DFT results

Within hybrid DFT (HSE06), Mg2Zn3SSe4 [R3m] (-0.8% biaxial strain in the (10-10) plane) (remark: without LO-TO splitting) is found to have a highest optical phonon frequency at Γ of 341 cm^-1.
Hf1 Mo1 O6 W1 [P312, #149] was studied in PET-OMat-S (machine-learned potential) (remark: without LO-TO splitting), where its highest optical phonon frequency at Γ equals 723 cm^-1.
Fe1 Ni4 [Immm, #71] was studied in DFT-PBEsol (remark: without LO-TO splitting), where its highest optical phonon frequency at Γ equals 280 cm^-1.
Within DFT (r2SCAN), Al1 Ga1 Mn4 [Cmmm, #65] (-1.2% (001) biaxial strain) (remark: without LO-TO splitting) is found to have a highest optical phonon frequency at Γ of 383 cm^-1.
Within hybrid DFT (HSE06), Cu2 Ga1 Ti1 [P4/mmm, #123] (remark: doubtful: it relaxed to a cell whose proportions differ from the given one's by over 8%; without LO-TO splitting) is found to have a highest optical phonon frequency at Γ of 289 cm^-1.
Mo3 S5 Sn1 Te3 [P3m1, #156] was studied in rVV10 (remark: without LO-TO splitting), where its highest optical phonon frequency at Γ equals 401 cm^-1.
Within hybrid DFT (HSE06), Ag2Sc2SeSTe2 [P1] (on the lattice of Ag2In2SeSTe2) (remark: without LO-TO splitting) is found to have a highest optical phonon frequency at Γ of 339 cm^-1.
γ′-Ni3Al [Pm-3m, #221] (+2% [001] uniaxial strain) was studied in EAM (force field) (remark: without LO-TO splitting), where its highest optical phonon frequency at Γ equals 375 cm^-1.
AlSn3Cu2 [Fmm2] was studied in MACE-MPA-0 (machine-learned potential) (remark: without LO-TO splitting), where its highest optical phonon frequency at Γ equals 150 cm^-1.
Within DFT (r2SCAN), stannite-type Cu2HgSiTe4 (remark: without LO-TO splitting) is found to have a highest optical phonon frequency at Γ of 350 cm^-1.
Cd1 K2 S4 Sn1 [I-42m, #121] was studied in DFT (r2SCAN) (remark: without LO-TO splitting), where its highest optical phonon frequency at Γ equals 355 cm^-1.
Ga1 La1 N1 Si1 [P4/nmm, #129] was studied in PET-OMat-S (machine-learned potential) (remark: without LO-TO splitting), where its highest optical phonon frequency at Γ equals 799 cm^-1.
Cs1 H2 Na1 Pd1 [I4mm, #107] (+1.5% biaxial strain in (001), no Poisson relaxation) was studied in r2SCAN+D3(BJ)-ATM (remark: without LO-TO splitting), where its highest optical phonon frequency at Γ equals 1766 cm^-1.
Within PET-OMat-S (machine-learned potential), Mo3 Ni2 [C2/m, #12] (remark: without LO-TO splitting) is found to have a highest optical phonon frequency at Γ of 262 cm^-1.
Within MACE-MPA-0 (machine-learned potential), O6 Si2 Sn1 [Ima2, #46] (remark: without LO-TO splitting) is found to have a highest optical phonon frequency at Γ of 1101 cm^-1.
Within hybrid DFT (HSE06), MgHgZnCdTe4 [Cm] (-3% biaxial strain in the (010) plane, other dimensions held) (remark: without LO-TO splitting) is found to have a highest optical phonon frequency at Γ of 275 cm^-1.
Experiment gives ZnS (F-43m) a highest zone-centre phonon of 278 cm⁻¹ (at 16 K, by Raman scattering). 6H-ZnS was studied in DFT-PBEsol (remark: without LO-TO splitting), where its highest optical phonon frequency at Γ equals 338 cm^-1.
Al4 Cu1 [R-3m, #166] was studied in DFT-PBEsol (remark: without LO-TO splitting), where its highest optical phonon frequency at Γ equals 308 cm^-1.
Within PET-OMat-S (machine-learned potential), As2 Ni2 Zr1 [P-3m1, #164] (remark: without LO-TO splitting) is found to have a highest optical phonon frequency at Γ of 265 cm^-1.
Al2 Ba1 Hg2 Sc1 [P-3m1, #164] was studied in hybrid DFT (HSE06) (remark: without LO-TO splitting), where its highest optical phonon frequency at Γ equals 273 cm^-1.
Within MACE-MPA-0 (machine-learned potential), Ge2 Mg1 O6 Ru1 [C2/m, #12] (remark: without LO-TO splitting) is found to have a highest optical phonon frequency at Γ of 651 cm^-1.
N2 Si1 Zn1 [I-42d, #122] (+2.4% biaxial strain in (001), no Poisson relaxation) was studied in DFT-PBEsol (remark: without LO-TO splitting), where its highest optical phonon frequency at Γ equals 833 cm^-1.
Within hybrid DFT (HSE06), Ag1 Co1 V4 [P4/mmm, #123] (remark: without LO-TO splitting) is found to have a highest optical phonon frequency at Γ of 321 cm^-1.
Within r2SCAN+D3(BJ), In1 Te1 [P-3m1, #164] (remark: without LO-TO splitting) is found to have a highest optical phonon frequency at Γ of 205 cm^-1.
Within PET-OMat-S (machine-learned potential), CaTiCu2Ge [I-4m2] (remark: without LO-TO splitting) is found to have a highest optical phonon frequency at Γ of 239 cm^-1.
Cl4 Cs2 Rb1 Tl1 [I4/mmm, #139] (-1% [001] uniaxial strain) was studied in hybrid DFT (HSE06) (remark: without LO-TO splitting), where its highest optical phonon frequency at Γ equals 137 cm^-1.
Ag1 In1 O4 Zn2 [I-42m, #121] (-3% [110] uniaxial strain) was studied in DFT-PBEsol (remark: without LO-TO splitting), where its highest optical phonon frequency at Γ equals 557 cm^-1.
Mo1 S6 W2 [Cm, #8] (+2.4% biaxial strain in (001), no Poisson relaxation) was studied in r2SCAN+D3(BJ) (remark: without LO-TO splitting), where its highest optical phonon frequency at Γ equals 448 cm^-1.
S8 Ti3 Zr1 [R-3m, #166] (at a pressure of 3 GPa) was studied in GFN1-xTB (tight binding) (remark: without LO-TO splitting), where its highest optical phonon frequency at Γ equals 365 cm^-1.
Within PET-OMAD-S (machine-learned potential), As3 Cu2 P1 Y2 Zn2 [Cm, #8] (-2% (001) biaxial strain) (remark: without LO-TO splitting) is found to have a highest optical phonon frequency at Γ of 297 cm^-1.
Cr1 Ta2 V3 [R-3m, #166] was studied in DFT-PBEsol (remark: without LO-TO splitting), where its highest optical phonon frequency at Γ equals 402 cm^-1.
Within DFT-PBEsol, Cs1 K1 Mg4 P4 Rb2 [I4mm, #107] (remark: without LO-TO splitting) is found to have a highest optical phonon frequency at Γ of 333 cm^-1.